{"formula": "Sc₄Se₃SCl₄", "sg": "Fmm2, No. 42", "case": "(001)-plane biaxial strain: -2%", "xc": "rVV10", "E(ε) − E(0) [meV/atom]": 7.993, "mean in-plane stress σ∥ (positive = tensile) [GPa]": -2.686}
{"formula": "Tl₂SiSe₃", "sg": "P1̄, No. 2", "case": "(001)-plane biaxial strain: -1.6%", "xc": "r²SCAN", "V/N [A^3/atom]": 29}
{"formula": "Zn2SnSe4", "sg": "I-4", "xc": "WC", "theoretical band-gap energy [eV]": 0.7}
{"formula": "SrAg2S2", "sg": "I41/amd", "case": "+1% uniaxial strain along [110]", "xc": "PBEsol", "E(ε) − E(0) [meV/atom]": 0.238, "axial stress under uniaxial loading (tensile positive) [GPa]": 0.333}
{"formula": "Mg4SSe3", "sg": "Pm-3m", "case": "-0.5% uniaxial strain along [001]", "xc": "r²SCAN", "E(ε) − E(0) [meV/atom]": 0.191, "axial stress under uniaxial loading (tensile positive) [GPa]": -0.583}
{"formula": "intermetallic NbCo", "sg": "P2/m, No. 10", "xc": "HSE06", "density of states within about 0.2 eV of the Fermi energy [states/eV per atom]": 0.721}
{"formula": "intermetallic TiAg", "sg": "P3̄m1, No. 164", "case": "(2+2) SL", "xc": "LDA", "V/N [A^3/atom]": 16, "observed": "TiAg (P4/mmm): volume 17.17 Å³/atom (diffraction)"}
{"formula": "Hg₂Tl₂RbCsS₄", "sg": "P2, No. 3", "xc": "PET-OMAD-S (machine-learned potential)", "θD^el [K]": 94.51}
{"formula": "N", "sg": "C2221", "xc": "rVV10", "remark": "doubtful: two programs disagree under rVV10", "V/N [A^3/atom]": 20}
{"formula": "CuAg₂SbS₄", "sg": "I4̄2m, No. 121", "xc": "PBEsol", "density of states within about 0.2 eV of the Fermi energy [states/eV per atom]": 0.167, "modulus of rigidity (Hill average) [GPa]": 18.34, "Hill-averaged Young's modulus [GPa]": 50.51, "C11 [GPa]": 79.35, "C12 [GPa]": 58.40, "C13 [GPa]": 62.94}
{"formula": "TaNbWMo", "sg": "P4mm", "xc": "PBEsol", "V/N [A^3/atom]": 16}
{"formula": "barium calcium telluride (Ba₂CaTe₃)", "sg": "P3̄m1, No. 164", "xc": "PET-OMat-S (machine-learned potential)", "heat of formation [eV atom⁻¹]": -1.7}
{"formula": "MgZnO2", "sg": "P4/mmm", "xc": "PBEsol", "V/N [A^3/atom]": 10}
{"formula": "BaMnGe", "sg": "P4/nmm", "xc": "SevenNet-l3i5 (machine-learned potential)", "remark": "doubtful: it relaxed to a cell whose proportions differ from the given one's by over 8%", "V/N [A^3/atom]": 30, "observed": "volume 26.73 Å³/atom (diffraction)"}
{"formula": "intermetallic HfPd₃Zn₂", "sg": "P4/mmm, No. 123", "xc": "r²SCAN", "theoretical band-gap energy [eV]": 0.0}
{"formula": "calcium osmium oxide (CaOsO₄)", "sg": "I4₁/a, No. 88", "xc": "PBEsol", "remark": "doubtful: the gap is so narrow that the bands may be crossed or inverted", "theoretical minimum vertical band gap [eV]": 0.147}
{"formula": "MgNaBN₂", "sg": "I4̄m2, No. 119", "case": "uniaxially strained by -0.75% along [001]", "xc": "HSE06", "theoretical minimum vertical band gap [eV]": 4.084}
{"formula": "manganese chromium selenide (MnCr₂Se₄)", "sg": "P1̄, No. 2", "case": "(001)-plane biaxial strain: -2%", "xc": "PBEsol+DMFT", "largest long-lived d-shell local moment in the paramagnetic state [μB]": 4.532, "largest instantaneous d-shell moment m_inst [μB]": 4.589}
{"formula": "β-Nb₂C", "sg": "P3̄1m, No. 162", "xc": "LDA", "density of states within about 0.2 eV of the Fermi energy [states/eV per atom]": 0.470}
{"formula": "barium lanthanum nickel antimonide (BaLaNi₂Sb₂)", "sg": "P3̄m1, No. 164", "xc": "TPSS", "density of states within about 0.2 eV of the Fermi energy [states/eV per atom]": 0.609}
{"formula": "Zr₄GeC₂P", "sg": "P6̄m2, No. 187", "xc": "PBEsol", "incompressibility [GPa]": 166}
{"formula": "rubidium mercury indium fluoride (RbHgInF₆)", "sg": "P312, No. 149", "xc": "SevenNet-0 (machine-learned potential)", "incompressibility [GPa]": 21}
{"formula": "SnCdNa₂SeS₃", "sg": "P1, No. 1", "xc": "PBEsol", "V/N [A^3/atom]": 27}
{"formula": "L12 Fe3Ga", "sg": "Pm-3m", "case": "+2% biaxial strain in the (001) plane, other dimensions held", "xc": "HSE06", "density of states within about 0.2 eV of the Fermi energy [states/eV per atom]": 0.419, "spin polarization ratio near the Fermi energy [%]": -40.02, "largest local spin magnetic moment μ_spin [μB]": 3.139, "E(ε) − E(0) [meV/atom]": -4.968, "mean in-plane stress σ∥ (positive = tensile) [GPa]": 0.255, "observed": "unstrained Fe3Ga (Fm-3m): ordered moment 1.7 μB (for Fe)"}